First-principles data

- Dy₂Ni₂Sn [P4/mbm, No. 127]: PBE unit-cell edge length a 7.362 Å, lattice parameter c 3.652 Å [measured: a = 7.303, c = 3.691 Å (single crystal, single-crystal X-ray diffraction)]
- NbMo₂ [Fmmm, No. 69]: PBE volume per atom 16 Å³/atom
- AgAlB₄C₄ [P2/m, No. 10], uniaxial strain ε = -0.5% along [001]: PBE energy relative to the unstrained structure 0.164 meV/atom, applied uniaxial stress (σ > 0 for tension) -0.546 GPa
- MoReS₄ [Pm, No. 6], under biaxial strain of +3% in the (001) plane, other dimensions fixed: PBE+D3(BJ) energy relative to the unstrained structure 16.94 meV/atom, average in-plane normal stress (+ tensile, − compressive) 4.697 GPa
- HfZrTiN3 [P3m1], +2.25% biaxial strain in the (0001) plane, other dimensions held: r2SCAN+rVV10 density of electronic states g(E) within roughly 0.2 eV on either side of the Fermi level 0.355 states/eV per atom
- HfTiN₂ [P4/mmm, No. 123]: PET-OMat-S (machine-learned potential) volume per atom 11 Å³/atom
- Ti₂Nb₃VN₆ [P3m1, No. 156]: PBE density of electronic states g(E) within roughly 0.4 eV on either side of the Fermi level 0.498 states/eV per atom
- hafnium nitride (HfN) [P6₃mc, No. 186]: PBEsol bulk modulus B_0 200 GPa [measured: HfN (rock salt, Fm-3m): bulk modulus 306 GPa (from single-crystal elastic constants)]
- Cs₄RhPtF₁₂ [P-3m1, No. 164]: SevenNet-l3i5 (machine-learned potential) E_form -2.2 eV/atom
- Sb₂FeGaO₆ [R3, No. 146], under biaxial strain of -3% in the (0001) plane, other dimensions fixed: PBE largest single-site spin moment (m_max) 4.100 Bohr magnetons
- Y₂Lu₅GaN₈ [P4/mmm, No. 123]: PET-OMat-S (machine-learned potential) c44 124.3 GPa, Hill-averaged Poisson ratio 0.197, polycrystalline longitudinal sound velocity 5.860 km/s, transverse wave speed c_T in a polycrystalline solid 3.600 km/s, Θ_D (elastic) 497.4 K
- AlGaAs₂ [Pmn2₁, No. 31]: SevenNet-l3i5 (machine-learned potential) relative energy E_rel (reference: Pm ordering) 0.846 meV/atom